Simulation summary

Compound & Symmetry & experiment & Theory & Computed bandgap [eV] \\
\hline
chalcopyrite MgSiP2 & I-42d & band gap 2.2 eV & HSEsol & 1.84 \\
Mg8Be8PbSn15P32 & P-4 & - & r2SCANh & 1.93 \\
Gd$_{12}$Al$_{17}$Si$_{3}$O$_{45}$N$_{3}$ & P1 & - & r2SCAN meta-GGA & 3.16 \\
BeSc$_{2}$S$_{4}$ & Pnma & - & evGW0 & 3.69 \\
PtTi$_{2}$O$_{6}$ & P4$_{2}$/mnm & - & r2SCAN meta-GGA & 0.93 \\
Al$_{2}$Hf$_{2}$O$_{7}$ & Fd$\bar{3}$m & - & DD-r2SCANH with spin-orbit coupling & 5.65 \\
Pd$_{2}$SbAs$_{2}$P & P2/c & - & r2SCAN meta-GGA & 0.34 \\
BeZr$_{4}$Ta$_{2}$Br$_{12}$ & P$\bar{1}$ & - & HSE06 hybrid DFT & 0.99 \\
CdZnSi2As4 & I-4 & - & HSE06 hybrid DFT & 1.69 \\
ScMg3 & Pm-3m & - & r2SCAN meta-GGA & 0.00 \\
Al$_{2}$CS & Pm & - & r2SCAN meta-GGA & 1.99 \\
Mo$_{2}$Re$_{3}$O$_{2}$N$_{8}$H$_{5}$ & Cm & - & HSE06 hybrid DFT & 0.83 \\